Calculated properties

Q: What does PET-OMATPES (a learned potential that was trained on r²SCAN), at its own relaxed structure and not DFT's give for CdI2-type CoBr2?
A: The formation energy is -0.67 eV/atom.
When CoBr2 (P-3m1) is measured, the formation enthalpy is -220.9 kJ/mol (C6, 298 K).

Task: estimate the r²SCAN0 result for M-fergusonite SmNbO4.
Answer: static dielectric constant 18.9
Experiment gives it a static permittivity of 17.3 (polycrystal, 95.6% dense, Hakki-Coleman microwave resonator).

Task: estimate the revPBE result for rock-salt KBr [Fm-3m] (remark: without LO-TO splitting).
Answer: highest zone-center phonon 84 cm-1
Experimentally, KBr (Fm-3m) has a highest zone-centre phonon of 115 cm⁻¹ (film, far-infrared transmission).

Q: What does B3LYP give for La4FeSb2Se10 [Pbcm] (on the r2SCAN+rVV10 structure)?
A: The theoretical least direct gap is 2.07 eV.

Task: estimate the PET-OMATPES (a learned potential that was trained on r²SCAN), at its own relaxed structure and not DFT's result for TaMn2 [P63/mmc].
Answer: volume 13.5 Å³/atom
As measured, it has a volume of 13.26 Å³/atom (diffraction).

Task: estimate the rVV10 result for NaCl-type TbN (remark: 4f levels left out).
Answer: theoretical least direct gap 0.36 eV

Q: What does rev-vdW-DF2 give for NaYbS2 [R-3m]?
A: The formation energy is -1.67 eV/atom.

Task: estimate the RPBE result for Pt2Al3 [P-3m1].
Answer: lattice constant a 4.265 Å and lattice constant c 5.261 Å
Experiment gives it a = 4.208, c = 5.172 Å (Ni2Al3 type).